First-principles data

Compound; Symmetry; Case; Theory; Remark; Result; expt.
LiInO; #93; external pressure of 8 GPa; SevenNet-0 (machine-learned potential); doubtful: it relaxed to a cell whose proportions differ from the given one's by over 8%; mean atomic volume 15 Å^3/atom; -
Cs4HFBr2; #65; ε_biax = -1.2% in the (010) plane; DFT (PBE); -; me* 0.76 mₑ; -
CrKSSe; #160; -; DFT (PBE); -; "ρ 3.775 g/cc; mean nearest-neighbour (NN) spacing 2.662 Å; unit cell dimension a 3.760 Å; c 21.79 Å; mean bond length between the K site and its 6 nearest neighbours 3.198 Å"; -
HfTi3O8; #6; -; hybrid DFT (HSE06); -; calculated band-gap energy 4.5 eV; -
NaCl-type strontium monosulfide; -; -; r²SCAN+D3(BJ); -; "GH 36.29 GPa; polycrystalline Young's modulus (Hill) 89.07 GPa; elastic tensor component C11 127.1 GPa; elastic tensor component C12 18.07 GPa; elastic tensor component C44 27.48 GPa"; -
gallium mononitride; #194; -; RPBE; -; calculated direct gap Eg,dir 2.063 eV; GaN (2H, P63mc): band gap 3.39 eV (300 K)
InAl3N4; #221; -; HSE06@PBE; -; calculated band-gap energy 3.3 eV; -
AgGaTe2; I-42d; -; PBEsol+D3; -; calculated band-gap energy 0.3 eV; band gap 1.32 eV (chalcopyrite, direct)
PbGePBi; #160; -; DFT (PBE); -; "ρ 6.742 g/cc; mean nearest-neighbour (NN) spacing 2.728 Å; unit cell dimension a 4.665 Å; mean bond length between the Ge site and its 4 nearest neighbours 2.736 Å"; -
Cd2I3Cl; #166; +1.6% (0001) biaxial strain, out-of-plane dimension fixed; PBEsol+D3(BJ); doubtful; harmonic average of the effective mass of holes over crystal directions 0.691 mₑ; -
ZnMgO2; #99; -; rigid-ion Morse (force field); -; mean atomic volume 9 Å^3/atom; -
ZrNbCN; P4/mmm; -; vdW-DF-cx; -; lowest Γ-point phonon frequency excluding acoustic modes (imaginary reported as negative) 204.6 1/cm; -
triiron carbide; #62; ε_biax = -2.4% in the (001) plane; DFT (PBEsol); -; mean atomic volume 9 Å^3/atom; unstrained Fe3C (Pnma): volume 9.66 Å³/atom (60 K, diffraction)
zinc tin trioxide; #155; R32 starting configuration; rigid-ion Morse (force field); -; mean atomic volume 11 Å^3/atom; -
In5P3Sb2; #8; ε_biax = +2.4% in the (001) plane; r²SCAN+rVV10; -; mean atomic volume 30 Å^3/atom; -
PbGe9; Imm2; -; DFT (PBEsol); -; ΔHf 0.1 eV per atom; -
w-boron nitride; #186; -; DFT-LDA; -; "lowest Γ-point phonon frequency excluding acoustic modes (imaginary reported as negative) 474.8 1/cm; relative permittivity εr (electronic contribution, averaged over directions) 4.573; direction-averaged n(0) 2.139; Δn (ne − no) 0.037"; "BN (hexagonal layered (hBN), P63/mmc): size of the birefringence 0.9 (single crystal, at 250 nm, optically negative, imaging spectroscopic ellipsometry); BN (phase not stated): electronic permittivity 4.5 (optical dielectric constant), refractive index 2.117 (at 589 nm, 4-coordinate polymorph)"
Al2NiCo; #4; external pressure of 9 GPa; DFT-LDA; -; near-Fermi-level density of states (DOS, window half-width ≈ 0.2 eV) 0.735 states/eV per atom; -
AuPt; #187; ε_biax = +2.25% in the (0001) plane; DFT (PBEsol); doubtful; "near-Fermi-level density of states (DOS, window half-width ≈ 0.2 eV) 0.591 states/eV per atom; E_strained − E_unstrained 16.74 meV/atom"; -
L12 Ni3Cu; -; external pressure of 8 GPa; DFT-LDA; doubtful; "near-Fermi-level density of states (DOS, window half-width ≈ 0.2 eV) 1.213 states/eV per atom; spin polarisation in the vicinity of the Fermi level -38.27 %"; -
CdZnSeTe; P3m1; +1.6% uniaxial strain along [11-20]; Stillinger-Weber (force field); -; mean atomic volume 28 Å^3/atom; -
Bi2MnTe4; -; free-standing 2D crystal; DFT (r2SCAN); without LO-TO splitting; maximum zone-center phonon frequency (no LO-TO splitting) 159 1/cm; -
Sb2O2BrI; #99; -; PBE+D3; -; mean atomic volume 22 Å^3/atom; -
CuAu-I-type MnPd; -; -; DFT (PBE); not the ground state; net spin moment 2.2 μB per atom; -